formula; space group; case; theory; result; experiment
Ba5Hf4Te13; I4/mmm; -; MACE-MPA-0 (machine-learned potential); volume 36.4 Å³/atom; -
SnGeSe2; C2; -; r2SCAN; volume 25.8 Å³/atom; -
Sr2YRuO6; C2/m; -; r2SCAN; net magnetic moment 0.30 μB/atom; -
CuBiO2; P63/mmc; -; TASK; mean electron effective mass 0.46 m_e; -
TiCo6Ge6; P6/mmm; -; WC; density of states within about 0.4 eV of the Fermi level 0.781 states/eV per atom; -
La4Al2O; I4/mmm; on the lattice of La4In2O; r²SCAN+D3(BJ)-ATM; density of states within about 0.2 eV of the Fermi level 0.632 states/eV per atom; -
Mn3Pt5; P2/m; +1% biaxial strain in the (001) plane; HSE06; computed band gap 0.00 eV; -
TiP; Fm-3m; -; rev-vdW-DF2; volume 15.4 Å³/atom; -
SnHgSe2; I-42d; -; vdW-DF3-opt2; formation energy -0.12 eV/atom; -
Cs2Ca2AsSb; P4mm; on the lattice of Cs2Sr2AsSb; r2SCAN; mean electron effective mass 0.23 m_e; -
Ag3NO4; P-43m; -; MACE-MPA-0 (machine-learned potential); "longitudinal speed of sound in a polycrystal 3.424 km/s; transverse speed of sound in a polycrystal 0.805 km/s; elastic Debye temperature 114.7 K"; -
WMo4; C2/m; -; MACE-MPA-0 (machine-learned potential); formation energy 0.00 eV/atom; -
PdNb2S6; C2/m; at 1.5 GPa; rVV10; volume 19.3 Å³/atom; -
Am2O2BrCl; P4mm; -; HSE06; net magnetic moment 2.00 μB/atom; -
LaTaO4; I41/a; at 5 GPa; PET-OMat-S (machine-learned potential); volume 13.8 Å³/atom; LaTaO4 (Cmc21) at ambient pressure: volume 13.63 Å³/atom (diffraction)
Rb2CsRhF6; Fm-3m; -; M08-SO; computed band gap 7.93 eV; -